crystal & space group & system & method & remark & result & observed \\
\hline
Li$_5$AgV$_2$S$_6$Se$_2$ & Cm & - & HSEsol & - & median of the optical transition energies 5.841 eV & - \\
C15 TaV2 & Fd-3m & Li substituting for V, 1 in 16 & PET-OMat-S (machine-learned potential) & - & energy of substitution 2.13 eV & - \\
Zr$_2$O & P312 & neutral O-site vacancy (V$_\text{O}$) (site 3 of 5), 36-site supercell & DFT (PBEsol) & - & electronic DOS in a window of about ±0.4 eV centered on the Fermi energy 0.509 states/eV per atom & - \\
Fe$_3$Co$_4$ & R3m & neutral Co-site vacancy (V$_\text{Co}$) (next to 2 Co and 6 Fe), Co-rich environment, 28 atoms per supercell & DFT (PBEsol) & - & ΔE$_f$ 1.85 eV & - \\
LaPdPb & P$\bar{6}$2m & - & vdW-DF3-opt2 & - & theoretical band gap E$_g$ 0.00 eV & - \\
TaRu2Ge & I4/mmm & (100) surface, 8.3 Å film & DFT (r2SCAN) & - & surface formation energy 2.43 J/m2 & - \\
CuZn$_2$GaSe$_4$ & R3m & neutral Zn-site vacancy (V$_\text{Zn}$) (site 2 of 2), 32-site supercell & vdW-DF2 & doubtful: the average over energy may be far from the value at the Fermi level itself, and can even change the other way & electronic DOS in a window of about ±0.4 eV centered on the Fermi energy 0.175 states/eV per atom & - \\
Ca$_2$CdO$_3$ (10$\bar{1}$0) surface & P$\bar{3}$m1 & slab thickness = 8.8 Å & HSEsol & - & theoretical band gap E$_g$ 1.80 eV & - \\
Fe$_2$Au$_4$Pd$_3$ & C2/m & - & PET-OMat-S (machine-learned potential) & - & cell volume per atom 15.9 Å³/atom & - \\
TiNb$_2$Ru$_4$Al & R$\bar{3}$m & neutral C in an interstitial position (C$_\text{i}$), 32-site supercell & optB88-vdW & - & electronic DOS in a window of about ±0.4 eV centered on the Fermi energy 0.436 states/eV per atom & - \\
BeCd3S2Te2 & R3m & (11-20) surface, 10.5 Å film & DFT (PBEsol) & - & surface formation energy 0.27 J/m2 & - \\
V$_2$CdBr$_6$ & C2/m & 2D sheet, thickness 1 layer & r2SCAN+D3(BJ) & not the ground state & magnetic moment 0.67 Bohr magnetons per atom & - \\
Na$_3$AlF$_6$ & P2$_1$/c & Si dopant on an Al site (Si$_\text{Al}$), sublattice concentration 1/4 & hybrid DFT (HSE06) & - & theoretical widest gap in the density of states around E$_F$ 8.497 eV; theoretical ε(lowest unoccupied) − ε(highest occupied) 0.000 eV & - \\
SrBPO$_5$ & P3$_1$21 & neutral H in an interstitial position (H$_\text{i}$), 24-site supercell & RS-DDH & doubtful: differences from other cells or methods may come from unequal k-meshes, smearings or other settings & largest local magnetic moment (spin contribution) 0.695 μ_B & - \\
ZrGe$_2$N$_4$ & Cc & - & GAM & - & theoretical widest gap in the density of states around E$_F$ 1.695 eV; theoretical ε(lowest unoccupied) − ε(highest occupied) 1.695 eV & - \\
MnCo$_2$Ge & Fm$\bar{3}$m & - & LDA+SOC & - & electronic DOS in a window of about ±0.4 eV centered on the Fermi energy 0.543 states/eV per atom; largest local magnetic moment (spin contribution) 2.924 μ_B; largest magnitude of the atomic orbital moment μ$_L$ 0.031 μ_B & ordered moment 3.25 μB (for Mn, XMCD) \\